* tetragonal AlIn2GaAs4 (space group P-42m), -0.8% [001] uniaxial strain: DFT (r2SCAN) (remark: without LO-TO splitting) highest zone-center phonon 340 cm-1
* rhombohedral ZrSi5N8 (space group R-3m): DFT (PBEsol) volume 9.2 Å³/atom
* VBrCl (space group Cm), +1% uniaxial strain along [100], other dimensions held: optB88-vdW magnetic moment 0.00 μB/atom
* rhombohedral Y2Sc3N5 (space group R-3m), biaxially strained by +1% in the (0001) plane: DFT (LDA) lattice constant a 3.282 Å, lattice constant c 39.58 Å, density 5.163 g/cm³, mean distance to the nearest neighbour 2.291 Å, shortest distance from Y to its first shell of neighbours 2.365 Å, longest distance from Y to its first shell of neighbours 2.366 Å
* cubic NbMoCo4 (space group F-43m): SevenNet-0 (machine-learned potential) volume 12.5 Å³/atom
* TaAl5 (space group P6322): DFT (r2SCAN) (remark: doubtful) density of states within about 0.4 eV of the Fermi level 0.437 states/eV per atom
* tetragonal LaLuAl2O6 (space group I-42m), -2% [110] uniaxial strain: DFT (PBE) computed band gap 3.79 eV
* monoclinic RuCo3N (space group C2): hybrid DFT (HSE06) magnetic moment 1.20 μB/atom
* tetragonal BaSnBr4 (space group P4/nmm): rVV10 hole mass (harmonic mean over directions) 1.038 m_e
* trigonal ZrSi3Ge4 (space group P3m1): SevenNet-0 (machine-learned potential) (remark: doubtful: it relaxed to a cell whose proportions differ from the given one's by over 8%; without LO-TO splitting) highest zone-center phonon 439 cm-1
* BaSr2Co3O6 (space group C2): hybrid DFT (HSE06) largest spin moment on one atom 2.345 μB
* t-HfO2, +4.5% [001]/[100] shear strain: DFT (PBE) (remark: without LO-TO splitting) highest zone-center phonon 658 cm-1 [lab value: unstrained HfO2 (P21/c): highest zone-centre phonon = 773 cm⁻¹ (Raman scattering)]
* half-Heusler CePtBi: DFT (PBE) formation energy -0.91 eV/atom
* orthorhombic Ba2ZrTiO6 (space group Amm2), +2% biaxial (100) strain at constant perpendicular cell length: rigid-ion Morse (force field) lowest optical phonon at the zone centre (negative if imaginary) 42.45 cm⁻¹
* orthorhombic Nb3Al5 (space group Pmmm), biaxially strained by +1.5% in the (001) plane: PET-OMat-S (machine-learned potential) energy relative to the unstrained cell 4.381 meV/atom, mean in-plane stress, positive in tension 2.660 GPa
* tetragonal Sc2Al2As3N (space group I4/mmm): DFT (PBEsol) elastic constant C33 206.2 GPa, elastic constant C44 45.46 GPa
* orthorhombic Ti2ZrVSi4 (space group Pmmm): PET-OMAD-S (machine-learned potential) shear modulus (Hill average) 50.90 GPa, Young's modulus (Hill average) 135.7 GPa, Poisson's ratio (Hill average) 0.333, longitudinal speed of sound in a polycrystal 6.387 km/s, transverse speed of sound in a polycrystal 3.196 km/s, elastic Debye temperature 436.8 K
* trigonal Si2CGe (space group P3m1), biaxially strained by +1.5% in the (0001) plane: PET-OMAD-S (machine-learned potential) energy relative to the unstrained cell 2.814 meV/atom, mean in-plane stress, positive in tension 2.009 GPa
* orthorhombic Ga4P3As (space group Amm2): r2SCAN+D4 transverse speed of sound in a polycrystal 3.522 km/s, elastic Debye temperature 423.8 K
* cubic Pt2WGa (space group Fm-3m): DFT (PBEsol) formation energy 0.01 eV/atom
* cubic MnAl (space group Pm-3m): optB86b-vdW volume 12.5 Å³/atom
* cubic TaMoW2 (space group F-43m): rev-vdW-DF2 bulk modulus 275 GPa
* TaNb3N4 (space group P-6m2): PET-MAD-S 1.6 (machine-learned potential) volume 10.7 Å³/atom
* triclinic RbKAs2F12 (space group P-1), biaxially strained by -0.8% in the (001) plane: MACE-MPA-0 (machine-learned potential) volume 16.4 Å³/atom
* CaF2-type PtAl2: MS2 density of states within about 0.2 eV of the Fermi level 0.387 states/eV per atom, mean Fermi velocity 10.07 10⁵ m/s
* Sr2ZrTiO6 (space group P4mm): DFT (PBEsol) density 5.221 g/cm³, mean distance to the nearest neighbour 2.094 Å, lattice constant a 3.996 Å, lattice constant c 8.171 Å, shortest distance from Ti to another atom 1.805 Å
* trigonal VWS3Se (space group P3m1), at the lattice parameters of NbWS3Se: rev-vdW-DF2 magnetic moment 0.12 μB/atom
* D022 NbAl3: PW91 (remark: doubtful: differences from other cells or methods may come from unequal k-meshes, smearings or other settings; without LO-TO splitting) highest zone-center phonon 352 cm-1
* Sn4S2SeTe (space group Pm), -1.5% biaxial strain in the (001) plane: rev-vdW-DF2 energy relative to the unstrained cell 3.339 meV/atom, mean in-plane stress, positive in tension -1.290 GPa
* monoclinic Cd6Hg2MgZnTe10 (space group Pm), biaxially strained by +2% in the (001) plane: DFT (PBE) (remark: doubtful: the gap is so narrow that the bands may be inverted) electron effective mass 0.03 m_e
* Ta2MoCo9 (space group R3m): revPBE density of states within about 0.4 eV of the Fermi level 0.947 states/eV per atom
* In2BrI (space group Cm), -2% biaxial strain in the (001) plane: PET-OMAD-S (machine-learned potential) volume 31.9 Å³/atom